CdGa4As4S in #160; r2SCAN+rVV10; maximum directional lattice thermal conductivity at room temperature from the Boltzmann transport equation with r2SCAN: 18.45 W/mK
ordered Ga0.5Al0.5N in #33, temperature: 300; r2SCAN+rVV10; maximum directional lattice thermal conductivity at room temperature from the Boltzmann transport equation with r2SCAN: 114.98 W/mK; mean κ_lat at room temperature with no phonon–isotope scattering (r2SCAN phonon BTE): 118.03 W/mK; proportion of heat-carrying phonon scattering due to four-phonon interactions in an r2SCAN BTE calculation at room temperature: 2.0 %; thermal-conductivity-weighted median phonon mean free path at room temperature from r2SCAN BTE calculations: 890.4 nm; r2SCAN-BTE κl ∥ a at room temperature: 110.28 W/mK; lattice thermal cond. κ_latt ∥ b (T = 300 K, r2SCAN, Boltzmann eq.): 114.54 W/mK
Sc3InS6 in #146; r2SCAN meta-GGA; maximum directional lattice thermal conductivity at room temperature from the Boltzmann transport equation with r2SCAN: 3.12 W/mK; proportion of κ_lat remaining with grain-boundary scattering in 50 nm grains at room temperature (r²SCAN meta-GGA): 56.1 %
marcasite-type ruthenium ditelluride in #58; r2SCAN meta-GGA; maximum directional lattice thermal conductivity at room temperature from the Boltzmann transport equation with r2SCAN: 26.34 W/mK
CdZn2Te3 in Cc; r2SCAN+rVV10; maximum directional lattice thermal conductivity at room temperature from the Boltzmann transport equation with r2SCAN: 6.21 W/mK
defect chalcopyrite zinc indium telluride; r2SCAN meta-GGA; maximum directional lattice thermal conductivity at room temperature from the Boltzmann transport equation with r2SCAN: 3.66 W/mK; mean κ_lat at room temperature with no phonon–isotope scattering (r2SCAN phonon BTE): 3.68 W/mK; proportion of heat-carrying phonon scattering due to four-phonon interactions in an r2SCAN BTE calculation at room temperature: 10.0 %; thermal-conductivity-weighted median phonon mean free path at room temperature from r2SCAN BTE calculations: 79.6 nm; r2SCAN-BTE κl ∥ a at room temperature: 3.61 W/mK; lattice thermal cond. κ_latt ∥ b (T = 300 K, r2SCAN, Boltzmann eq.): 3.61 W/mK; vs measured: thermal conductivity 2.1 W/(m K) (300 K)
AgCuIn2Te2S2 in #5; r2SCAN+rVV10; maximum directional lattice thermal conductivity at room temperature from the Boltzmann transport equation with r2SCAN: 1.98 W/mK
ZrGe2O6 in #162; r2SCAN+rVV10; maximum directional lattice thermal conductivity at room temperature from the Boltzmann transport equation with r2SCAN: 19.16 W/mK
ordered Mg0.5Hg0.5Te in #160; r2SCAN+rVV10; maximum directional lattice thermal conductivity at room temperature from the Boltzmann transport equation with r2SCAN: 1.75 W/mK
YWN2 in #2, temperature: 300; r2SCAN meta-GGA; maximum directional lattice thermal conductivity at room temperature from the Boltzmann transport equation with r2SCAN: 16.22 W/mK; mean κ_lat at room temperature with no phonon–isotope scattering (r2SCAN phonon BTE): 13.84 W/mK; proportion of heat-carrying phonon scattering due to four-phonon interactions in an r2SCAN BTE calculation at room temperature: 3.0 %; thermal-conductivity-weighted median phonon mean free path at room temperature from r2SCAN BTE calculations: 45.0 nm; r2SCAN-BTE κl ∥ a at room temperature: 16.21 W/mK; lattice thermal cond. κ_latt ∥ b (T = 300 K, r2SCAN, Boltzmann eq.): 13.19 W/mK
delafossite silver gallium oxide in #166, temperature: 300; r2SCAN meta-GGA; maximum directional lattice thermal conductivity at room temperature from the Boltzmann transport equation with r2SCAN: 28.84 W/mK; mean κ_lat at room temperature with no phonon–isotope scattering (r2SCAN phonon BTE): 23.63 W/mK; proportion of heat-carrying phonon scattering due to four-phonon interactions in an r2SCAN BTE calculation at room temperature: 13.9 %; thermal-conductivity-weighted median phonon mean free path at room temperature from r2SCAN BTE calculations: 42.9 nm; r2SCAN-BTE κl ∥ a at room temperature: 20.56 W/mK; lattice thermal cond. κ_latt ∥ b (T = 300 K, r2SCAN, Boltzmann eq.): 20.56 W/mK
SiTe (silicon monotelluride) in #36; r2SCAN+D4; maximum directional lattice thermal conductivity at room temperature from the Boltzmann transport equation with r2SCAN: 14.32 W/mK; gain in phonon thermal conductivity at room temperature on removing isotope scattering (r2SCAN with a dispersion correction): 4.89 %